Computed values

| Crystal | Symmetry | System | lab value | Method | Remark | Result |
|---|---|---|---|---|---|---|
| CsYCdSe3 | Cmcm | -1% biaxial strain in the (010) plane | CsYCdSe3 (Cmcm): a = 4.239, b = 15.819, c = 11.064 Å (153 K, diffraction, on the paper's own axes); unstrained CsYCdSe3 (orthorhombic, Cmcm): density = 5.114 g/cm³ (153 K, calculated from X-ray cell) | DFT-PBE | - | lattice constant a 4.259 Å; lattice constant b 16.46 Å; lattice constant c 11.10 Å; density 4.877 g/cm³; mean distance to the nearest neighbour 2.859 Å; shortest distance from Cd to its first shell of neighbours 2.615 Å |
| As2Te3 | C2/m, monoclinic | uniaxial strain ∥ [100]: +1.6%, transverse dimensions constant | - | PBEsol+D3 | - | energy relative to the unstrained cell 1.490 meV/atom; uniaxial stress, positive in tension 1.005 GPa |
| low-temperature Li3AsO4 | - | +2.4% [001] uniaxial strain | - | DFT (LDA) | - | hole mass (harmonic mean over directions) 2.916 m_e |
| Ti4ZrHfN6 | C2, monoclinic | - | - | LAK | - | density of states within about 0.4 eV of the Fermi level 0.396 states/eV per atom |
| CsCl-type FeCo | - | under biaxial strain of -3% in the (001) plane | unstrained FeCo (ordered CsCl type, Pm-3m): ordered moment = 3.05 μB (for Fe, approximate) | DFT-PBEsol | - | density of states within about 0.2 eV of the Fermi level 0.804 states/eV per atom; mean Fermi velocity 3.518 10⁵ m/s; spin polarisation near the Fermi level -64.04 %; largest spin moment on one atom 2.637 μB; energy relative to the unstrained cell 15.44 meV/atom; mean in-plane stress, positive in tension -6.601 GPa |
| PbBeN2 | P-6m2, hexagonal | - | - | r²SCAN+D3(BJ) | - | mean Fermi velocity 2.429 10⁵ m/s |
| NiPd2CoGe4 | Pm, monoclinic | +0.75% [001] uniaxial strain | - | SevenNet-0 (machine-learned potential) | doubtful: it relaxed to a cell whose proportions differ from the given one's by over 8% | energy relative to the unstrained cell 0.152 meV/atom; uniaxial stress, positive in tension 0.452 GPa |
| Ag3LiI4 | C2/m, monoclinic | - | - | GFN1-xTB (tight binding) | - | shear modulus (Hill average) 17.25 GPa; Young's modulus (Hill average) 46.54 GPa |
| AlBiO3 | P6_3/mmc, hexagonal | - | - | r²SCAN+rVV10 | - | hole mass (harmonic mean over directions) 1.210 m_e |
| MoZrN2 | P-6m2, hexagonal | (0001)-plane biaxial strain: +1%, cell clamped out of plane | - | DFT-PBEsol | - | lowest optical phonon at the zone centre (negative if imaginary) 145.3 cm⁻¹ |
| CrWHfC3 | P3m1, trigonal | - | - | PET-OMat-S (machine-learned potential) | - | lowest optical phonon at the zone centre (negative if imaginary) 92.51 cm⁻¹ |
| NbHf3O8 | Amm2, orthorhombic | - | - | SCAN | - | density of states within about 0.4 eV of the Fermi level 0.333 states/eV per atom |